Calculated properties

Hf2 Si4 Ti1 Zr1 in Pm, monoclinic, +0.8% isotropic strain within the (010) plane
functional: RPBE
electronic density of states near the Fermi level (within about 0.2 eV): 0.273 states/eV per atom

Al1 N6 Sc5 in C2/m, monoclinic
functional: PET-MAD-S 1.6 (machine-learned potential)
bulk modulus B_0: 206 GPa

MgHg3Sn2Se8 in C2
functional: DFT (PBE)
crystallographic density D_x: 5.946 g cm⁻³
mean distance to the closest neighbouring atom: 2.618 Å
a: 8.395 Å
b: 11.84 Å
c lattice constant: 8.400 Å
lattice angle β of the conventional cell: 90.00 deg

germanium selenide in Cmcm, orthorhombic
functional: PET-OMat-S (machine-learned potential)
remark: doubtful: it includes the strain energy of another functional's geometry
heat of formation: -0.2 eV/atom
lab value: GeSe (Pnma): formation enthalpy = -50.3 kJ/mol, or -0.261 eV/atom (298.15 K, fluorine combustion calorimetry)

H4 Zr1 in Cmcm, orthorhombic
functional: RPBE
remark: doubtful: it includes the strain energy of another functional's geometry
heat of formation: -0.1 eV/atom

Si1 Sn1 in P63mc, hexagonal
functional: HSE06@PBE
calculated E_g: 0.7 eV

Cr1 Ge3 La1 in P63/mmc, hexagonal, under uniaxial strain of +3% in the [11-20] direction, other dimensions fixed
functional: vdW-DF-cx
net spin moment: 0.3 Bohr magnetons per atom
lab value: unstrained Cr1 Ge3 La1 (hexagonal, P63/mmc): saturation moment per atom = 0.25 μB

Li2TaNbO6 in Amm2, at 20 GPa
functional: DFT (PBEsol)
calculated minimum direct energy gap: 3.357 eV